At the PBEsol level, Pt2AuAg (P2/m) shows a cell length a of 4.832 Å, a unit-cell edge length b of 2.784 Å, a lattice parameter c of 4.953 Å, a ρ<sub>calc</sub> of 18.34 g/cm^3, a mean nearest-neighbour distance of 2.784 Å and a conventional unit cell angle β of 109.2 °. At the PBEsol level, Zn3Pt3Si2 (Pmmm) (at 12 GPa) shows a cell length a of 3.837 Å, a unit-cell edge length b of 3.919 Å, a lattice parameter c of 6.999 Å, a ρ<sub>calc</sub> of 13.21 g/cm^3, a mean nearest-neighbour distance of 2.583 Å and a minimum distance from Si to its nearest neighbors of 2.575 Å. According to PBE, MgZnSSe (#156) (+3% biaxial strain in the (0001) plane) has a cell length a of 4.154 Å, a lattice parameter c of 6.504 Å, a ρ<sub>calc</sub> of 3.429 g/cm^3, a mean nearest-neighbour distance of 2.477 Å, a minimum distance from S to its nearest neighbors of 2.471 Å and a longest center-to-vertex distance in the S coordination polyhedron of 2.487 Å. At the PBEsol level, ScInGa<sub>2</sub>O<sub>6</sub> (#8) shows a cell length a of 12.78 Å, a unit-cell edge length b of 3.218 Å, a lattice parameter c of 6.051 Å, a ρ<sub>calc</sub> of 5.440 g/cm^3, a mean nearest-neighbour distance of 1.927 Å and a conventional unit cell angle β of 104.2 °. According to PBE, AuSn<sub>2</sub> (#61) (+1.5% biaxial strain in the (001) plane) has a cell length a of 7.157 Å, a unit-cell edge length b of 7.268 Å, a lattice parameter c of 11.93 Å, a ρ<sub>calc</sub> of 9.298 g/cm^3, a mean nearest-neighbour distance of 2.815 Å and a minimum distance from Au to its nearest neighbors of 2.814 Å. When AuSn2 (oP24, Pbca) is measured, a = 6.86 Å (on the paper's own axes). When unstrained AuSn2 (ε, orthorhombic, Pbca) is measured, the density is 10.07 g/cm³. At the PBE level, Tl<sub>3</sub>PBr<sub>6</sub> (#225) (at 1 GPa) shows a cell length a of 11.11 Å, a ρ<sub>calc</sub> of 5.446 g/cm^3 and a mean nearest-neighbour distance of 2.877 Å. According to PBEsol, Mg<sub>4</sub>CuO<sub>5</sub> (#139) has a cell length a of 2.973 Å, a lattice parameter c of 21.03 Å, a ρ<sub>calc</sub> of 4.302 g/cm^3 and a mean nearest-neighbour distance of 2.091 Å. At the PBE level, MgZn (P63/mmc) shows a cell length a of 5.293 Å, a lattice parameter c of 8.990 Å, a ρ<sub>calc</sub> of 4.096 g/cm^3, a mean nearest-neighbour distance of 2.779 Å and a shortest Zn nearest-neighbor distance of 2.568 Å. According to PBE, Sc<sub>3</sub>Nb<sub>3</sub>Bi<sub>2</sub> (#38) (at 2 GPa) has a cell length a of 5.009 Å, a unit-cell edge length b of 6.123 Å, a lattice parameter c of 10.86 Å, a ρ<sub>calc</sub> of 8.291 g/cm^3, a mean nearest-neighbour distance of 2.931 Å and an average distance from the Nb site to its first coordination shell of 3.015 Å. According to PBEsol, BaZrP2O8 (P-3m1) has a cell length a of 5.280 Å, a lattice parameter c of 7.486 Å, a ρ<sub>calc</sub> of 3.844 g/cm^3 and a mean nearest-neighbour distance of 1.695 Å. According to PBEsol, Hf<sub>5</sub>NbN<sub>6</sub> (#12) (+1% uniaxial strain along [100]) has a cell length a of 10.10 Å, a unit-cell edge length b of 4.469 Å, a lattice parameter c of 6.308 Å, a ρ<sub>calc</sub> of 13.16 g/cm^3, a mean nearest-neighbour distance of 2.219 Å and a minimum distance from N to its nearest neighbors of 2.193 Å. At the r2SCAN level, Ti2PtPdSi4 (Pm) (at 5 GPa) shows a cell length a of 4.693 Å, a unit-cell edge length b of 3.737 Å, a lattice parameter c of 6.511 Å, a ρ<sub>calc</sub> of 7.410 g/cm^3, a mean nearest-neighbour distance of 2.414 Å and a minimum distance from Pd to its nearest neighbors of 2.406 Å. According to LDA, PtGe (F-43m) (at 4 GPa) has a cell length a of 5.450 Å, a ρ<sub>calc</sub> of 10.99 g/cm^3, a mean nearest-neighbour distance of 2.360 Å and a mean Pt-site bond distance (CN = 4) of 2.360 Å. At the PBE+D3(BJ) level, BiSb<sub>3</sub>Se<sub>4</sub>Te<sub>2</sub> (#6) (+1.5% biaxial strain in the (001) plane) shows a cell length a of 7.274 Å, a unit-cell edge length b of 4.190 Å, a lattice parameter c of 9.727 Å, a ρ<sub>calc</sub> of 6.622 g/cm^3, a mean nearest-neighbour distance of 2.861 Å and a minimum distance from Se to its nearest neighbors of 2.742 Å. At the rev-vdW-DF2 level, Ge<sub>2</sub>Ga<sub>2</sub>Te<sub>5</sub> (#160) shows a cell length a of 4.095 Å, a lattice parameter c of 50.80 Å, a ρ<sub>calc</sub> of 6.230 g/cm^3, a mean nearest-neighbour distance of 2.810 Å and a minimum distance from Ge to its nearest neighbors of 2.794 Å. At the r2SCAN level, La<sub>2</sub>Y<sub>2</sub>Si<sub>3</sub> (#187) (at 1.5 GPa) shows a cell length a of 4.739 Å, a lattice parameter c of 11.09 Å, a ρ<sub>calc</sub> of 4.157 g/cm^3, a mean nearest-neighbour distance of 2.765 Å, a minimum distance from Y to its nearest neighbors of 2.736 Å and a longest center-to-vertex distance in the Y coordination polyhedron of 2.999 Å. At the PBE level, Pd<sub>3</sub>HgCd<sub>3</sub>Sn (#6) (-2% biaxial strain in the (100) plane) shows a cell length a of 5.910 Å, a unit-cell edge length b of 4.404 Å, a lattice parameter c of 5.950 Å, a ρ<sub>calc</sub> of 10.74 g/cm^3, a mean nearest-neighbour distance of 2.766 Å and a minimum distance from Pd to its nearest neighbors of 2.726 Å. At the rVV10 level, TiMoS2Se2 (P3m1) (+4.5% biaxial strain in the (0001) plane) shows a cell length a of 3.514 Å, a lattice parameter c of 12.28 Å, a ρ<sub>calc</sub> of 4.628 g/cm^3, a mean nearest-neighbour distance of 2.531 Å, a minimum distance from S to its nearest neighbors of 2.459 Å and a longest center-to-vertex distance in the S coordination polyhedron of 2.500 Å. At the PBEsol level, Cu2ZnO4 (I41/a) shows a cell length a of 5.946 Å, a lattice parameter c of 8.060 Å, a ρ<sub>calc</sub> of 5.977 g/cm^3, a mean nearest-neighbour distance of 1.868 Å, a minimum distance from Cu to its nearest neighbors of 1.851 Å and a longest center-to-vertex distance in the Cu coordination polyhedron of 1.854 Å. According to r2SCAN, ZrWSn<sub>2</sub>Se<sub>4</sub>S<sub>4</sub> (#12) (+0.75% biaxial strain in the (100) plane) has a cell length a of 12.88 Å, a unit-cell edge length b of 7.821 Å, a lattice parameter c of 7.291 Å, a ρ<sub>calc</sub> of 5.176 g/cm^3, a mean nearest-neighbour distance of 2.538 Å and a minimum distance from Zr to its nearest neighbors of 2.595 Å. According to PBE+D3(BJ), TaMoS2Se2 (P-6m2) (-2% biaxial strain in the (0001) plane) has a cell length a of 3.220 Å, a lattice parameter c of 12.43 Å, a ρ<sub>calc</sub> of 7.425 g/cm^3, a mean nearest-neighbour distance of 2.487 Å, a minimum distance from Se to its nearest neighbors of 2.559 Å and a longest center-to-vertex distance in the Se coordination polyhedron of 2.559 Å. According to rev-vdW-DF2, FeBN<sub>2</sub> (#164) (at 2 GPa) has a cell length a of 2.607 Å, a lattice parameter c of 12.67 Å, a ρ<sub>calc</sub> of 4.216 g/cm^3, a mean nearest-neighbour distance of 1.618 Å, a minimum distance from Fe to its nearest neighbors of 1.731 Å and a longest center-to-vertex distance in the Fe coordination polyhedron of 1.731 Å. At the PBEsol level, HgZn3S3Se (P3m1) (+2% uniaxial strain along [1-100]) shows a cell length a of 3.960 Å, a lattice parameter c of 12.92 Å, a ρ<sub>calc</sub> of 5.492 g/cm^3, a mean nearest-neighbour distance of 2.366 Å, a minimum distance from S to its nearest neighbors of 2.313 Å and a longest center-to-vertex distance in the S coordination polyhedron of 2.516 Å. At the PBE level, W<sub>2</sub>TiVO<sub>8</sub> (#47) (+1.5% biaxial strain in the (001) plane) (remark: doubtful) shows a cell length a of 2.867 Å, a unit-cell edge length b of 6.796 Å, a lattice parameter c of 6.853 Å, a ρ<sub>calc</sub> of 7.393 g/cm^3, a mean nearest-neighbour distance of 1.989 Å and a minimum distance from Ti to its nearest neighbors of 2.001 Å. According to PBEsol, Co4InBi (P-6m2) has a cell length a of 4.318 Å, a lattice parameter c of 5.199 Å, a ρ<sub>calc</sub> of 11.07 g/cm^3, a mean nearest-neighbour distance of 2.472 Å, a minimum distance from Co to its nearest neighbors of 2.432 Å and a longest center-to-vertex distance in the Co coordination polyhedron of 2.851 Å. At the PBEsol level, FeNiO<sub>2</sub> (#12) shows a cell length a of 5.349 Å, a unit-cell edge length b of 2.841 Å, a lattice parameter c of 4.990 Å, a ρ<sub>calc</sub> of 6.704 g/cm^3, a mean nearest-neighbour distance of 2.060 Å and a conventional unit cell angle β of 106.8 °. According to PBE, Sr<sub>2</sub>TiNbO<sub>6</sub> (#123) (-1% biaxial strain in the (001) plane) has a cell length a of 3.964 Å, a lattice parameter c of 8.059 Å, a ρ<sub>calc</sub> of 5.402 g/cm^3, a mean nearest-neighbour distance of 2.137 Å, a minimum distance from Sr to its nearest neighbors of 2.732 Å and a longest center-to-vertex distance in the Sr coordination polyhedron of 2.923 Å. According to PBEsol, BaB<sub>2</sub>S<sub>4</sub> (#9) (+1.2% biaxial strain in the (100) plane) has a cell length a of 6.551 Å, a unit-cell edge length b of 15.79 Å, a lattice parameter c of 6.071 Å, a ρ<sub>calc</sub> of 3.251 g/cm^3, a mean nearest-neighbour distance of 2.034 Å and a minimum distance from Ba to its nearest neighbors of 3.200 Å. Experiment gives BaB2S4 (Cc) a = 6.646, b = 15.7, c = 6.031 Å (diffraction structure determination, on the paper's own axes). According to PBE+U, Li<sub>2</sub>MnCrF<sub>7</sub> (#74) has a cell length a of 7.590 Å, a unit-cell edge length b of 10.58 Å and a lattice parameter c of 7.059 Å. According to PBE+D3(BJ), ZnSiN<sub>2</sub> (#187) (at 1.5 GPa) has a cell length a of 3.135 Å, a lattice parameter c of 5.355 Å, a ρ<sub>calc</sub> of 4.427 g/cm^3, a mean nearest-neighbour distance of 1.810 Å, a minimum distance from Zn to its nearest neighbors of 1.810 Å and a longest center-to-vertex distance in the Zn coordination polyhedron of 1.810 Å. At the PBEsol level, Ta5SbAs3 (Cm) (-1% biaxial strain in the (001) plane) shows a cell length a of 13.83 Å, a unit-cell edge length b of 3.371 Å, a lattice parameter c of 9.723 Å, a ρ<sub>calc</sub> of 12.62 g/cm^3, a mean nearest-neighbour distance of 2.644 Å and a minimum distance from As to its nearest neighbors of 2.588 Å. At the PBEsol level, Pt<sub>3</sub>PdGeSi<sub>3</sub> (#6) (-3.6% uniaxial strain along [010]) shows a cell length a of 5.691 Å, a unit-cell edge length b of 3.463 Å, a lattice parameter c of 6.103 Å, a ρ<sub>calc</sub> of 11.72 g/cm^3, a mean nearest-neighbour distance of 2.449 Å and a minimum distance from Pt to its nearest neighbors of 2.426 Å.